Calculated properties

At the HSE level, Mo₃S₄Se₂ (P3̄m1) shows a calculated energy band gap of 0.0 eV.
According to PW91, SnSi₂O₆ (C222) has a calculated energy band gap of 3.3 eV.
At the GGA-PBEsol level, B1 FeO (-0.5% biaxial strain in the (001) plane) shows a calculated energy band gap of 0.0 eV.
At the GGA-PBE level, MgZn2S2Se (P3m1) (+1.5% biaxial strain in the (0001) plane) shows a calculated energy band gap of 1.6 eV.
At the LDA (VWN) level, Ti₃C₂ MXene (P6₃/mmc) (at 8 GPa) shows a calculated energy band gap of 0.0 eV.
According to r2SCANh, HgCdSeTe (Pm) has a calculated energy band gap of 0.5 eV.
At the HSE06@PBE level, ordered In₀.₂₅Ga₀.₇₅Te (P3m1) (+2% uniaxial strain along [1-100]) shows a calculated energy band gap of 0.5 eV.
According to HSEsol, the magnesium zirconium titanium sulfide Mg₂ZrTiS₆ (R3) has a calculated energy band gap of 2.0 eV.
According to HSE06@PBE, the tantalum niobium oxide TaNbO₅ (I4mm) has a calculated energy band gap of 3.2 eV.
At the PBE0 level, rocksalt BaS shows a calculated energy band gap of 3.9 eV. Measurements on it find an optical gap of 3.88 eV (at an unstated temperature).
At the DFT-LDA level, w-BN shows a calculated energy band gap of 5.0 eV. As measured, BN (phase not stated) has a band gap of 6.4 eV (300 K, indirect).
According to GGA-PBE, InAlPAs (Pmm2) (-0.5% uniaxial strain along [001]) has a calculated energy band gap of 1.1 eV.
At the GGA-PBE level, Ge₂Si (C2/m) (+1% biaxial strain in the (010) plane) shows a calculated energy band gap of 0.3 eV.
At the LDA (VWN) level, the sodium platinum hydride Na₂PtH₆ (Fm3̄m) (+3% biaxial strain in the (001) plane) shows a calculated energy band gap of 3.2 eV.
According to PBE+rVV10L, the lead mercury iodide PbHgI₄ (R3̄m) has a calculated energy band gap of 1.2 eV.
According to GGA-PBEsol, Hf2NO (R-3m) has a calculated energy band gap of 0.0 eV.